First-principles data

ordered Zn$_{1.5}$Cd$_{0.5}$As$_{2}$O$_{7}$ (space group P1); HSE06 (remark: doubtful: the cell and its end members may not have kept one structure); energy of mixing from Zn2As2O7 and Cd2As2O7 in the C2/c structure: 8.061 meV/atom
CuAgZn$_{2}$ (space group Fm$\bar{3}$m); N12; volume: 14 Å³ per atom
WCuPtNi (space group I-4m2); LDA; theoretical band gap: 0.0 eV
C40 tungsten disilicide; M06-HF; theoretical band gap: 4.9 eV [experiment: WSi2 (hexagonal, P6222): band gap 0.4 eV (film, thermal gap from intrinsic region above 800 K, metastable phase, sheet resistivity vs temperature)]
GaB$_{3}$Sb$_{2}$As$_{2}$ (space group Cm), under uniaxial strain of -1% in the [010] direction; PBEsol; lowest optical phonon at the zone centre (negative if imaginary): 42.41 cm⁻¹
Sr2H4Se3S (space group Cm); r2SCAN+D3(BJ); volume: 24 Å³ per atom
In2S3 (space group C2/m); LDA; volume: 22 Å³ per atom [experiment: In2S3 (R-3c): volume 21.83 Å³/atom (diffraction)]
MnPtNi4 (space group Cmmm), -0.75% uniaxial strain along [100]; PBEsol; volume: 12 Å³ per atom